First-principles data

Compound  Symmetry  System  Functional  Remark  Result  measured
AuLiNb  Cmme, no. 67  external pressure of 6 GPa  HISS  -  density of states N(E) averaged over approximately EF ± 0.2 eV 0.336 states/eV per atom  -
β-Bi2O11Ti4  -  biaxially strained by +2% in the (001) plane, cell otherwise fixed  r²SCAN  -  elastic strain energy 10.95 meV atom⁻¹; average in-plane stress (tensile positive) 6.826 GPa  -
LaPtSb  Cmcm  -  r²SCAN  -  cell volume per atom 25.5 Å³/atom  -
Hf3Si2  P4/mbm, no. 127  -1% equibiaxial strain in (001)  GGA-PBEsol  -  theoretical band gap 0.00 eV  -
Al5Co4Nb  P4/mmm, no. 123  -  HSE  -  density of states N(E) averaged over approximately EF ± 0.2 eV 0.272 states/eV per atom; G_Hill 133.7 GPa; E_Hill 325.0 GPa; C11 371.7 GPa; C12 94.09 GPa; C13 119.5 GPa  -
TiAg2  P4/nmm  -  HISS  -  C44 48.76 GPa; νH 0.312; vL (polycrystal) 4.349 km/s; polycrystalline shear wave velocity 2.272 km/s; elastic-constant Debye temperature TD 291.7 K  -
AgBa2  I4/mmm, no. 139  -  rev-vdW-DF2  -  ΔEf -0.20 eV atom⁻¹  -
Al3As3InP  Pmm2, no. 25  external pressure of 8 GPa  HSE  -  theoretical band gap 1.78 eV  -
Al3InP2AsSb  P1  -  r²SCAN  doubtful  electron effective mass m* 0.27 m₀  -
AlCaSb  I4/mmm, no. 139  keeping the CaMgSb lattice  r²SCAN  -  mean nearest-neighbour distance 3.128 Å; average distance from the Al site to its 12 nearest neighbors 3.210 Å  -
CaIn2O6Sn  R3, no. 146  external pressure of 3 GPa  r²SCAN  without LO-TO splitting  highest optical phonon frequency at Γ 633 1/cm  -
PbSe6TeZr  Cm, no. 8  -  GGA-PBEsol  -  Γ-point frequency of the computational cell's topmost phonon branch 221.6 1/cm  -
Al2N2TaTi3  P3m1, no. 156  -  r²SCAN  -  ρph(300 K) in the ab plane 19.44 μΩ cm; ρph(300 K) along c 67.84 μΩ cm; EPC constant λ 0.305; electron mean free path at room temperature 6.593 nm  -
CrGeS2  R-3m  -  r²SCAN  not the ground state  minimum optical phonon frequency ω_min at the Γ point (imaginary modes negative) 24.80 1/cm  -
Ca4Ir2PdPtZn2  Cm, no. 8  -  GGA-PBEsol  -  vL (polycrystal) 4.138 km/s; polycrystalline shear wave velocity 2.146 km/s; elastic-constant Debye temperature TD 263.0 K  -
ordered HgSe0.8Te0.2  R3m, no. 160  [0001] axis strained uniaxially by +1.2%  r²SCAN  -  minimum optical phonon frequency ω_min at the Γ point (imaginary modes negative) 15.48 1/cm  -
AgF2K  P6_3/mmc, no. 194  -  LDA (VWN)  -  electron effective mass m* 0.54 m₀  -
Ta6NiPt3  Amm2  +1.5% biaxial strain in the (100) plane  PET-OMat-S (machine-learned potential)  -  elastic strain energy 8.566 meV atom⁻¹; average in-plane stress (tensile positive) 5.267 GPa  -
ordered Ir3Si0.5Ge0.5  I-42m, no. 121  [001] axis strained uniaxially by +0.75%  r²SCAN+SOC  -  density of states N(E) averaged over approximately EF ± 0.2 eV 0.544 states/eV per atom; elastic strain energy 0.897 meV atom⁻¹; uniaxial stress (tension positive) 2.668 GPa  -
Al2OTi6  Fm-3m, no. 225  -  MACE-MPA-0 (machine-learned potential)  -  bulk elastic modulus 148 GPa  -
Ga2InZr  I-4m2, no. 119  -  HISS  -  theoretical band gap 0.00 eV  -
Cd3S2Se  C2/c, no. 15  -  PET-OMat-S (machine-learned potential)  -  cell volume per atom 21.8 Å³/atom  -
MoNb2Zn  P4/mmm, no. 123  -  HSE  -  cell volume per atom 16.3 Å³/atom  -
ZrCuSiAs-type AsLaOZn  -  -  HSE  -  theoretical band gap 1.35 eV  band gap = 1.5 eV (tetragonal ZrCuSiAs-type, quoted from earlier work)